| Compound | Symmetry | Case | Functional | Remark | Highest zone-center phonon frequency [cm⁻¹] | experimental value |
|---|---|---|---|---|---|---|
| palmierite-type Ba₃Nb₂O₈ | - | -0.8% biaxial strain in the (0001) plane | r2SCAN meta-GGA | without LO-TO splitting | 857 | - |
| Sc2AgIn | Fm-3m | - | AM05 | without LO-TO splitting | 201 | - |
| orthorhombic ordered ZnSe₀.₇₅Te₀.₂₅ | Pmm2 | +1.8% shear strain between [100] and [001] | rVV10 | without LO-TO splitting | 223 | - |
| cubic RbLiS | F-43m | - | r2SCAN meta-GGA | without LO-TO splitting | 190 | - |
| Mg2GeO4 | Fd-3m | +3% uniaxial strain along [001], other dimensions held | r2SCAN meta-GGA | without LO-TO splitting | 744 | unstrained Mg2GeO4 (Fd-3m): highest zone-centre phonon 777 cm⁻¹ (powder, Raman) |
| hexagonal HfAl₂ | P6/mmm | - | r2SCAN meta-GGA | without LO-TO splitting | 415 | - |
| Zr2PdAl3 | R-3m | - | r2SCAN meta-GGA | without LO-TO splitting | 453 | - |
| rhombohedral HfSn₂Se₆ | R-3 | +2.4% uniaxial strain along [11-20] | rVV10 | without LO-TO splitting | 205 | - |
| rhombohedral CaAu₄P₂ | R-3m | - | MACE-MPA-0 (machine-learned potential) | without LO-TO splitting | 153 | - |
| tetragonal Ti₄NiCu | P4/mmm | - | PET-OMat-S (machine-learned potential) | without LO-TO splitting | 304 | - |
| cubic Co₃Rh | Pm-3m | on the lattice of Ir3Rh | HSE06 hybrid DFT | doubtful: the run may have ended in a false, metastable or unconverged electronic or spin state; without LO-TO splitting | 203 | - |
| tetragonal ZrIrCuZn | I-4m2 | - | DFT (PBEsol) | without LO-TO splitting | 237 | - |
| orthorhombic Ga₂Al₂N₃Sb | Cmm2 | - | PET-OMAD-S (machine-learned potential) | without LO-TO splitting | 535 | - |
| trigonal LaPtAsO₆ | P312 | - | DFT-LDA | without LO-TO splitting | 717 | - |
| orthorhombic ordered In₀.₂₅Al₀.₇₅P₀.₇₅As₀.₂₅ | Pmm2 | at 3 GPa | DFT (PBEsol) | without LO-TO splitting | 454 | - |
| orthorhombic VH (vanadium monohydride) | Cccm | - | DFT (PBEsol) | without LO-TO splitting | 1638 | - |
| rhombohedral ordered NaSn₀.₅Ge₀.₅Cl₃ | R3 | - | r2SCAN meta-GGA | without LO-TO splitting | 295 | - |
| trigonal BaSbAsO₆ | P312 | at 8 GPa | SevenNet-l3i5+D3(BJ) (machine-learned potential) | without LO-TO splitting | 722 | - |
| monoclinic TiSnS₂Se₂ | Pm | at 6 GPa | r²SCAN+D3(BJ) | without LO-TO splitting | 354 | - |
| rock-salt thallium iodide | - | on the lattice of TlAt | PBEsol+SOC | without LO-TO splitting | 44 | unstrained TlI (CsCl type, Pm-3m): zone-centre TO phonon 53 cm⁻¹ (infrared absorption) |
| monoclinic BF₂ | P2₁/c | at 1 GPa | r²SCAN+D3(BJ) | without LO-TO splitting | 1422 | - |
| Hf3Se4Te2 | P-3m1 | - | rev-vdW-DF2 | without LO-TO splitting | 218 | - |
| tetragonal ordered Cd₀.₅Zn₀.₅Ga₃ | P4/mmm | - | HSE06 hybrid DFT | without LO-TO splitting | 152 | - |
| hexagonal ScTiN | P-6m2 | on the lattice of ScZrN | DFT (PBEsol) | without LO-TO splitting | 548 | - |
| monoclinic AlGaTe₃ | Cc | +2% biaxial strain in the (100) plane | HSE12s | without LO-TO splitting | 341 | - |
| orthorhombic Na₃HF₂ | Immm | -0.8% uniaxial strain along [001] | DFT (PBEsol) | without LO-TO splitting | 790 | - |
| monoclinic ordered K₃AgI₀.₅Br₁.₅ | C2 | - | DFT (PBEsol) | without LO-TO splitting | 131 | - |
| hexagonal Ta₃AsP₂ | P-6m2 | - | DFT (PBEsol) | without LO-TO splitting | 401 | - |
| Pd2Zn3 | R-3m | - | PET-MAD-S 1.6 (machine-learned potential) | without LO-TO splitting | 203 | - |
| YScInN3 | P3m1 | -0.75% biaxial strain in the (10-10) plane | r2SCAN meta-GGA | without LO-TO splitting | 611 | - |
| monoclinic Ta₄CN₃ | Pm | - | DFT (PBEsol) | without LO-TO splitting | 777 | - |
| tetragonal LaIrGe₃ | I4mm | - | r2SCAN meta-GGA | without LO-TO splitting | 252 | - |